Calculated properties

According to PET-OMat-S (machine-learned potential), F2HLi (space group R-3m, rhombohedral) (biaxial ε∥ = -2%, (0001) plane) has a volume of 8.5 Å³/atom.
According to EAM (force field), Co3Ni3Pd4 (space group Cm, monoclinic) (-0.8% strain applied along the [100] axis) has a volume of 12.7 Å³/atom.
According to PBE, Sc6Cr2CN (space group Fm-3m) has a volume of 18.2 Å³/atom.
According to LDA, ScTlS2 (space group P63/mmc) has a volume of 21.5 Å³/atom.
According to r²SCAN, Ag2Cu4GaSn (space group Amm2, orthorhombic) (biaxial ε∥ = -2%, (010) plane) has a volume of 14.7 Å³/atom.
At the PBE+U level, Cs2V2OF10 (space group P2/c) shows a volume of 20.2 Å³/atom.
At the MACE-MPA-0 (machine-learned potential) level, Ag6AsO8P (space group P23, cubic) (P = 16 GPa) shows a volume of 12.8 Å³/atom.
At the EAM (force field) level, Cu3Al (space group P-3m1) (at 2 GPa) shows a volume of 12.7 Å³/atom.
At the PBE level, CHfN5Ti5 (space group Cm, monoclinic) shows a volume of 10.1 Å³/atom.
According to r²SCAN, ordered CuBr0.75Cl0.25 (space group Pm-3m, cubic) has a volume of 18.5 Å³/atom.
According to PBE, Ba2CoH6O6 (space group P21/c, monoclinic) (biaxial ε∥ = +1.2%, (010) plane) has a volume of 11.2 Å³/atom. Experiment gives unstrained Ba2CoH6O6 (P21/c) a volume of 10.73 Å³/atom (298 K, diffraction).
At the revPBE level, beta-LiPb (space group Pm-3m, cubic) (-3.6% strain applied along the [110] axis) shows a volume of 23.3 Å³/atom. In the lab, unstrained LiPb (Pm-3m) shows a volume of 21.84 Å³/atom (diffraction).
At the PBEsol level, Ga2LaS6Y (space group P4/mmm, tetragonal) shows a volume of 20.4 Å³/atom.
According to PBE, scandium aluminate (space group C2/c, monoclinic) has a volume of 9.7 Å³/atom. In experiments on ScAlO3 (Pnma), the volume is 9.30 Å³/atom (293 K, diffraction).
According to MACE-MPA-0 (machine-learned potential), AlNi2Sb (space group P4mm, tetragonal) (biaxial ε∥ = +3%, (100) plane) has a volume of 15.1 Å³/atom.
According to MACE-MPA-0 (machine-learned potential), O4SnZn3 (space group P3m1, trigonal) has a volume of 13.8 Å³/atom.
According to PBEsol, Fe6GaSn (space group P-6m2) (spins ferromagnetic) has a volume of 12.5 Å³/atom.
According to LDA, chalcopyrite magnesium silicon nitride has a volume of 10.4 Å³/atom.
According to r²SCAN, CSn7 (space group P-43m, cubic) (biaxial ε∥ = -1.5%, (001) plane) has a volume of 29.4 Å³/atom.
At the r²SCAN level, LiS3Ta (space group R3c, rhombohedral) shows a volume of 19.2 Å³/atom.
At the PBEsol level, zircon-type lutetium phosphate shows a volume of 11.5 Å³/atom. As measured, LuPO4 (I41/amd) has a volume of 11.44 Å³/atom (298 K, diffraction).
At the PET-OMat-S (machine-learned potential) level, EuIrGe3 (space group I4mm) shows a volume of 20.3 Å³/atom.
At the PET-OMat-S (machine-learned potential) level, Al2Ga3In3P8 (space group P3m1, trigonal) shows a volume of 22.9 Å³/atom.
At the GFN1-xTB (tight binding) level, Sn4GeSi3 (space group Pmm2) (-2.4% biaxial strain in the (010) plane) shows a volume of 26.9 Å³/atom.
According to rVV10, Se8Sn3Zr (space group P-3m1, trigonal) has a volume of 26.8 Å³/atom.
According to SevenNet-0 (machine-learned potential), CaHf2O7Sr2 (space group I4mm, tetragonal) has a volume of 14.7 Å³/atom.
At the PBE level, CaO6PbTi2 (space group I4mm, tetragonal) shows a volume of 13.4 Å³/atom.
At the CHGNet 0.3.0 (machine-learned potential) level, Co3Ni4Pd8Pt (space group R3m, rhombohedral) (P = 16 GPa) shows a volume of 12.7 Å³/atom.
At the PBEsol level, MgTa2O6 (space group P42/mnm) shows a volume of 11.4 Å³/atom. In the lab, MgTa2O6 (P42/mnm) shows a volume of 11.38 Å³/atom (diffraction).
At the PBEsol level, PdTiZn2 (space group Fm-3m, cubic) shows a volume of 14.0 Å³/atom.
At the PBEsol level, silicon carbide (space group P3m1, trigonal) shows a volume of 10.5 Å³/atom. In the lab, SiC (R3m) shows a volume of 10.33 Å³/atom (diffraction).
At the PBEsol level, Hf2N5Nb2Ti (space group Immm, orthorhombic) (biaxial ε∥ = +2.25%, (010) plane) shows a volume of 11.0 Å³/atom.